## B2PAs (space group I-42d), +0.8% [001] uniaxial strain
GFN1-xTB (tight binding) results
average volume per atom: 12.6 Å³ per atom

## Y5Ti3N8 (space group R-3m)
HSE06 hybrid DFT results
average volume per atom: 12.3 Å³ per atom

## C6H18Cr2N12 (space group R-3)
PBEsol+DMFT results
largest long-lived d-shell local moment in the paramagnetic state: 3.100 μB
instantaneous d-shell moment (maximum over sites): 3.255 μB

## GaAs (gallium arsenide) (space group P63/mmc)
HSE06 hybrid DFT results
average volume per atom: 19.0 Å³ per atom
measured: GaAs (F-43m): volume 22.59 Å³/atom (diffraction)

## Ti2WAl2 (space group P4/mbm)
r2SCAN meta-GGA results
stiffness matrix element C33: 176.8 GPa
stiffness matrix element C44: 118.0 GPa
VRH Poisson's ratio: 0.289

## Cd2Mn2SeTe3 (space group P3m1)
DFT (PBEsol) results
net magnetic moment μ: 1.25 μB/atom

## Ga2Si2O7 (space group C2/m), -3.6% [001] uniaxial strain, lateral dimensions fixed
r2SCAN meta-GGA results
mean nearest-neighbour distance: 1.662 angstrom
d_min(Si–first shell): 1.578 angstrom
longest Si bond length in the first coordination shell: 1.621 angstrom

## Be2Si2NAs3 (space group C2)
HSE06+BSE results
median optical transition energy: 4.792 eV